DFT results

zirconium mononitride (ZrN) (P6$_{3}$/mmc), (10-10) surface plane, 5.5 Å slab / PBEsol / work function φ: 3.5 eV [experiment: ZrN (Fm-3m): work function 3.9 eV]
TaWN$_{2}$ (P3m1), (11-20) surface plane, 7.6 Å slab / PBEsol / work function φ: 3.7 eV
C54 titanium disilicide, (001) surface plane, 10.6 Å slab / PW91 / work function φ: 3.7 eV [experiment: TiSi2 (Fddd): work function 4 eV (approximate mid-value of reported values)]
PtPdGeSi (Pmc2$_{1}$), (010) surface plane, 18.3 Å slab / PBEsol / work function φ: 4.3 eV
FeB-type hafnium monosilicide (Pnma), (100) surface plane, 10.2 Å slab / r2SCAN / work function φ: 2.7 eV
HfTa$_{2}$C$_{3}$ (Immm), (010) surface plane, 9.0 Å slab / optB88-vdW / work function φ: 3.7 eV
TaWMo (I4mm), (110) surface, 11.2 Å film / PBEsol / work function φ: 4.7 eV
ZrPtP2F2 (Pm), sheet, 2 layers / rev-vdW-DF2 (remark: doubtful) / work function φ: 4.9 eV
Ti3O5 (Cmcm), (001) surface, 14.9 Å film / PBE / work function φ: 3.0 eV
ordered W$_{0.5}$Mo$_{0.5}$Si$_{2}$ (C2/m), (100) surface plane, 11.7 Å slab / optB88-vdW / work function φ: 4.6 eV
1T-TiSSe (P3m1), sheet, 4 layers / LDA (remark: doubtful) / work function φ: 5.7 eV
tungsten telluride (WTe$_{2}$), neutral W$_{\mathrm{Te}}$ in a sheet, supercell size: 36 atoms / PBEsol (remark: doubtful) / work function φ: 3.8 eV
4H-niobium diselenide (P-6m2), sheet, thickness of 5 layers / r2SCAN / work function φ: 5.7 eV [experiment: NbSe2 (P63/mmc): work function 5.9 eV]
cobalt aluminide (CoAl) (R-3m), (10-10) surface plane, 6.3 Å slab / PBE / work function φ: 4.3 eV
AuPt (P4/mmm), (110) surface plane, 5.9 Å slab / PBE / work function φ: 5.6 eV
PdPt$_{3}$ (Pm-3m), (111) surface plane, 11.4 Å slab / PW91 / work function φ: 5.6 eV
TaMoN2 (P-3m1), (10-10) surface, 5.0 Å film / rev-vdW-DF2 / work function φ: 4.9 eV
sodium bismuthide (Na$_{3}$Bi), (110) film, around 13 Å in thickness / PBEsol+D3(BJ)-ATM / work function φ: 3.5 eV
cuprostibite (dicopper antimonide), (001) surface plane, 12.3 Å slab / LDA / work function φ: 4.8 eV
ZrTa$_{2}$C$_{3}$ (P2$_{1}$/m), (100) surface plane, 16.6 Å slab / r2SCAN+D3(BJ)-ATM / work function φ: 3.5 eV
L10 NiFe (P4/mmm), (110) surface plane, 10.7 Å slab / PBE / work function φ: 4.6 eV
ScNbSe$_{6}$, sheet / PBE (remark: doubtful) / work function φ: 5.4 eV
Ti$_{3}$NbAl$_{2}$C$_{2}$ (P3m1), (11-20) surface plane, 7.7 Å slab / PBE / work function φ: 3.3 eV
strontium (Sr), (10-10) film, ≈7 Å thick, Sr → La substitution at the outermost Sr sites / vdW-DF2 / work function φ: 1.4 eV